Simulation summary

PBEsol run on InGaAl2P4 (R3m), -0.75% [0001] uniaxial strain (remark: doubtful) finished: conduction-band effective mass = 0.38 mₑ
PBE run on MgMnCl4, atomically thin sheet finished: average nearest-neighbour interatomic distance = 2.529 Å, vertical distance between the top and bottom atoms = 2.772 Å, unit-cell parameter a = 3.684 Å, lattice constant b = 6.378 Å, Mn-site bond length averaged over the 6 nearest neighbours = 2.546 Å
PBE+D3(BJ) run on TaMo3S8 (Pmm2) finished: cell volume per atom = 17.6 A^3/atom
PBEsol run on TiCoBi (F-43m) finished: static εr = 33.6
PBE run on GaAlSb2 (P-4m2), at 2 GPa finished: relative volume variation = -3.791 %
PBEsol run on Mg2BiVN4 (I-4m2) finished: net magnetic moment μ = 0.12 Bohr magnetons per atom
PBEsol run on Sn2Si6C7Ge (P3m1) finished: cell volume per atom = 12.7 A^3/atom
r2SCAN+rVV10 run on rock salt GeSe, 3 GPa finished: calculated energy band gap = 0.00 eV; vs experiment: GeSe (orthorhombic, Pnma) at ambient pressure: band gap 1.14 eV (single crystal)